Calculated properties

[r²SCAN] fluorite TbO2 (Fm-3m), 4f electrons in the valence: lattice constant a = 5.265 angstrom [lab value: a = 5.213 Å (fluorite, 298 K)]
[PBE+D3] double perovskite Ba2CoO6W: heat of formation = -2.37 eV/atom
[HSE06] orthorhombic NNaO2 (Imm2): c33 = 61.0 GPa, c44 = 13.2 GPa, c66 = 11.2 GPa
[G0W0@PBE] Bi2Br9Cs3 perovskite, geometry: r2SCAN-rVV10: computed lowest direct bandgap = 3.92 eV [lab value: band gap = 2.59 eV (undoped)]
[B3LYP] hexagonal Cl3Zr (P6_3/mcm) (remark: it relaxed far from the starting structure): heat of formation = -2.01 eV/atom [lab value: Cl3Zr (phase not stated): formation enthalpy = -171 kcal/mol (298 K)]
[revTPSS] calcite-type VBO3 (R-3c): heat of formation = -2.35 eV/atom
[optB88-vdW] orthorhombic RbSb (P2_12_12_1): lattice constant a = 7.242 angstrom, b-axis length = 7.292 angstrom, c-axis lattice parameter = 12.811 angstrom [lab value: a = 7.197, b = 7.315, c = 12.815 Å (diffraction, on the paper's own axes)]
[r²SCAN] TlSe-type InSe2Tl: lattice constant a = 8.176 angstrom, c-axis lattice parameter = 6.903 angstrom [lab value: a = 8.084, c = 6.844 Å (TlSe type, 298 K, X-ray powder diffraction)]
[vdW-DF3-opt2] cubic H2La: lattice constant a = 5.626 angstrom [lab value: a = 5.663 Å (cubic, 0 K)]
[RPBE] monoclinic B4Mn (P2_1/c): spin magnetic moment of Mn = 0.00 μ_B
[PBE0] hexagonal WC (P-6m2): Debye temperature TD = 686 K [lab value: Debye temperature = 493 K (calorimetric)]
[vdW-DF2] zinc-blende GaN (F-43m): volume per atom = 12.5 Å³ per atom [lab value: GaN (P63mc): volume = 11.52 Å³/atom (diffraction)]